Nd2SnS5 (Pbam): theory against experiment

Volume
- calculated, PBE: 22.36 Å³/atom
- calculated, r2SCAN: 22.12 Å³/atom
- measured: 21.40 Å³/atom (293 K, diffraction)

Density
- calculated, PBE: 5.27 g/cm³
- calculated, r2SCAN: 5.32 g/cm³
- measured: 5.504 g/cm³ (orthorhombic, from X-ray cell)